First-principles data

Ge3N8SiSn2 in Pm, monoclinic
functional: PBE
remark: doubtful
orientationally averaged effective hole mass (harmonic average): 1.690 m_e

B2Nb2O7S in Cm, monoclinic, (010) biaxial strain, ε∥ = -3%, ε⊥ = 0
functional: PBE
orientationally averaged effective hole mass (harmonic average): 1.279 m_e
energy relative to the unstrained structure: 28.28 meV/atom
mean in-plane stress (negative in compression): -15.42 GPa

CdMgTe4Zn2 in Cm, monoclinic
functional: GLLB-SC
orientationally averaged effective hole mass (harmonic average): 0.309 m_e

GeO8Si3 in C2/m, monoclinic
functional: revPBE+D3(BJ)
orientationally averaged effective hole mass (harmonic average): 1.254 m_e

Mo4S3Te5 in Cm, monoclinic
functional: optB88-vdW
orientationally averaged effective hole mass (harmonic average): 1.853 m_e

WMo3Se2Te6 in Pm
functional: rev-vdW-DF2
orientationally averaged effective hole mass (harmonic average): 1.390 m_e

CdZrO3 in R3c, +1% biaxial strain in the (10-10) plane, other dimensions held
functional: AM05
orientationally averaged effective hole mass (harmonic average): 2.138 m_e
energy relative to the unstrained structure: 2.898 meV/atom
mean in-plane stress (negative in compression): 3.483 GPa

HfTi3O8 in C222, +2.25% uniaxial strain along [100]
functional: PBEsol
remark: doubtful
orientationally averaged effective hole mass (harmonic average): 2.220 m_e

AlGa2In2N5 in C222_1, orthorhombic
functional: PBE
orientationally averaged effective hole mass (harmonic average): 0.269 m_e
energy relative to the Imm2 ordering: -0.704 meV/atom

Br3CsI3RbTi in C2, monoclinic
functional: PBE
orientationally averaged effective hole mass (harmonic average): 0.789 m_e

Al3BN6Sc2 in P3m1, trigonal
functional: RPBE
orientationally averaged effective hole mass (harmonic average): 1.388 m_e

InSe5Sr2Y in Cmc2_1, orthorhombic, constrained to the Ba2YInSe5 lattice
functional: PBEsol
orientationally averaged effective hole mass (harmonic average): 0.570 m_e

CdSnO3 (cadmium metastannate) in R32, rhombohedral
functional: r²SCAN+D3(BJ)
remark: doubtful
orientationally averaged effective hole mass (harmonic average): 1.646 m_e

Na3Se4SrY in P-43m, cubic
functional: PBE
orientationally averaged effective hole mass (harmonic average): 1.241 m_e

Ba2O6SnZr in P4/mmm, tetragonal
functional: PBEsol
remark: doubtful
orientationally averaged effective hole mass (harmonic average): 1.162 m_e

Janus SSeSn in P3m1, trigonal, (0001)-plane biaxial strain: +1%
functional: LDA
orientationally averaged effective hole mass (harmonic average): 0.565 m_e

LuHgAlC2 in P-4m2
functional: optB88-vdW
orientationally averaged effective hole mass (harmonic average): 0.655 m_e

Mo3O12W in Pm, monoclinic, applied [100]–[001] shear of +1.8%
functional: rev-vdW-DF2
remark: doubtful
orientationally averaged effective hole mass (harmonic average): 1.830 m_e

InN6Sc5 in Cmmm, orthorhombic, (100)-plane biaxial strain: -1%
functional: r2SCAN
remark: doubtful
orientationally averaged effective hole mass (harmonic average): 0.388 m_e

GeO8Si2Sn in Imm2, orthorhombic
functional: optB88-vdW
orientationally averaged effective hole mass (harmonic average): 1.466 m_e

Zn5S2Te3 in R3m, -2.25% uniaxial strain along [1-100]
functional: r2SCAN
orientationally averaged effective hole mass (harmonic average): 0.278 m_e

CsPbBr3 (cesium lead bromide) in Amm2, orthorhombic
functional: PBEsol
orientationally averaged effective hole mass (harmonic average): 0.206 m_e
measured: CsPbBr3 (Pnma): hole mass = 0.24 m_e (single crystal, angle-resolved photoelectron spectroscopy)

AsGa2P in P-4m2, tetragonal, (100)-plane biaxial strain: +1%
functional: PW91
orientationally averaged effective hole mass (harmonic average): 0.093 m_e
energy relative to the unstrained structure: 2.349 meV/atom
mean in-plane stress (negative in compression): 1.511 GPa

Al2Ga2GeO8 in C2/m, monoclinic, at 3 GPa
functional: PBEsol
orientationally averaged effective hole mass (harmonic average): 2.815 m_e

CdMg3O4 in P-4m2, tetragonal
functional: PBE
remark: doubtful
orientationally averaged effective hole mass (harmonic average): 1.221 m_e

Ga2LaO6Y in R32, rhombohedral, at 5 GPa
functional: PBE
remark: doubtful
orientationally averaged effective hole mass (harmonic average): 1.661 m_e

HfO9Sr3Ti2 in P4/mmm, tetragonal, at 12 GPa
functional: PBE
remark: doubtful
orientationally averaged effective hole mass (harmonic average): 1.268 m_e

Na3ScF2Cl4 in I4/mmm, on the lattice of Na3ScF2Br4
functional: PBE
remark: doubtful
orientationally averaged effective hole mass (harmonic average): 4.665 m_e

Al3InO6 in Pm, monoclinic
functional: PBEsol
orientationally averaged effective hole mass (harmonic average): 2.828 m_e

LaYO3 (lanthanum yttrium oxide) in P3m1, trigonal, at 10 GPa
functional: PW91
remark: doubtful
orientationally averaged effective hole mass (harmonic average): 2.322 m_e

GeLi2O6Te in R3, rhombohedral, (11-20)-plane biaxial strain: -0.5%
functional: GLLB-SC
remark: doubtful
orientationally averaged effective hole mass (harmonic average): 2.354 m_e

Br2Cl6TaY in P1, triclinic, +1% strain applied along the [001] axis
functional: LDA
remark: doubtful
orientationally averaged effective hole mass (harmonic average): 2.250 m_e